[GGA-PBEsol] CrB (Cmcm), -1% uniaxial strain along [010]: atomic volume = 8 Å³ per atom [measured: unstrained CrB (Cmcm): volume 8.50 Å³/atom (diffraction)]
[HSE] rhombohedral yttrium orthoaluminate (YAlO3) (R-3c, no. 167), at 4 GPa: calculated lowest direct band-gap energy E_dir = 6.854 eV